First-principles data

With GGA-PBE, we obtain for wurtzite BP (+1% (0001) biaxial strain) an average volume per atom of 12.0 Å^3/atom. Experimentally, unstrained BP (F-43m) has a volume of 11.77 Å³/atom (diffraction).

Calculations on ScCuSn intermetallic [F-43m] with GGA-PBEsol yield an average volume per atom of 19.4 Å^3/atom.

Calculations on ordered AlP0.5As0.5 [P3m1] with PBEsol on HSE06 bands with spin–orbit coupling yield a μh in the basal plane at 300 K of 312.6 cm²/Vs, a hole mobility parallel to c at T = 300 K of 87.23 cm²/Vs, a mean mobility of holes parallel to the strained plane at 300 K of 312.6 cm²/Vs and an out-of-plane hole mobility at 300 K (normal to the strain plane) of 87.23 cm²/Vs.

Calculations on graphite (C) [P63/mmc] (+1% (0001) biaxial strain) with r2SCAN+rVV10 yield an average volume per atom of 8.9 Å^3/atom. As measured, unstrained C (P63/mmc) has a volume of 8.82 Å³/atom (diffraction).

Calculations on ordered Cd0.5Zn0.5S0.5Se0.5 [P3m1] with GGA-PBEsol yield an a-axis length of 4.044 Å, a lattice constant c of 6.645 Å, a ρ of 5.096 g/cm^3 and a mean nearest-neighbor separation of 2.401 Å.

With r2SCAN meta-GGA, we obtain for rock-salt TiC [Fm-3m] (-1.2% biaxial strain in the (001) plane) an electron-phonon resistivity at 300 K of 11.0 micro-ohm cm. In experiments on unstrained TiC (Fm-3m), the resistivity is 50 μΩ cm (293 K).

Calculations on CsCl-type MgLa ([001] axis strained uniaxially by +1%) with AM05+SOC yield a computed electronic band gap of 0.00 eV. When unstrained MgLa (Pm-3m) is measured, the band gap is 0 eV (a metal, no gap).

With GGA-PBEsol, we obtain for Ti2AlCu intermetallic [P4mm] a formation energy of -0.24 eV/atom.

With DFT-LDA, we obtain for Sr2MoWO8 [I-4] a ΔH_mix relative to SrMoO4 (I41/a) and SrWO4 (I41/a) of 0.192 meV atom⁻¹.

With PET-OMAD-S (machine-learned potential), we obtain for LiAu3 intermetallic [Pm-3m] a vL (polycrystal) of 3.338 km s⁻¹, a shear sound speed (polycrystalline) of 1.627 km s⁻¹ and an elastic Debye temperature θD of 217.0 K.

Calculations on wurtzite ZnSe with WC (remark: doubtful: it includes the strain energy of another functional's geometry) yield an energy relative to zinc blende of 4.50 meV atom⁻¹.

Calculations on otavite (CdCO3) [R-3c] with PET-OMAD-S (machine-learned potential) yield a lattice thermal conductivity (κxx + κyy + κzz)/3 at 300 K of 3.785 W m-1 K-1, a κL (⊥ c, 300 K) of 3.759 W m-1 K-1, a c-axis κ_lat at 300 K of 3.836 W m-1 K-1 and a κl,avg (300 K, no isotope scattering) of 3.823 W m-1 K-1.